When Sc2SiSe (R-3m) is calculated with PET-OMAD-S (machine-learned potential), the volume is 19.8 Å3/atom. When argon (Pm-3n, No. 223) is calculated with r2SCAN+D3(BJ) (remark: doubtful: two programs disagree under rVV10), the volume is 39.6 Å3/atom. We ran PET-MAD-S 1.6 (machine-learned potential) on Li5AgH4At2 (C222, No. 21) and found that its volume is 15.8 Å3/atom. We ran AM05 on CsLaIn2Br6 (R3, No. 146) and found that its volume is 43.3 Å3/atom. When Cd3Zn3S5Te (P3m1) is calculated with DFT (r2SCAN), the volume is 23.8 Å3/atom. When CaAg2Se2 (P-3m1, No. 164) is calculated with hybrid DFT (HSE06), the volume is 23.4 Å3/atom. We ran DFT (LDA) on orthorhombic InS (Pnnm) and found that its volume is 22.1 Å3/atom. In experiments on InS (Pnnm), the volume is 23.29 Å³/atom (diffraction). We ran DFT (r2SCAN) on NiAu4Ag (P4/mmm, No. 123) and found that its volume is 16.3 Å3/atom.